DFT results

Q: What does DFT-PBEsol give for PbGe4S3Te2 in I4mm?
A: The theoretical band gap is 0.00 eV.

Q: What does SevenNet-l3i5 (machine-learned potential) give for Ti6CSe2 in C2/m?
A: The bulk modulus is 141 GPa.

Task: estimate the WC result for Cd3SnS3Te in Amm2.
Answer: density of states within about 0.2 eV of the Fermi level 0.141 states/eV per atom

Q: What does HISS give for AlMnGe in Pmmn (FM configuration)?
A: The theoretical band gap is 0.00 eV.
Experimentally, AlMnGe (P4/nmm) has a band gap of 0 eV (metallic, no gap).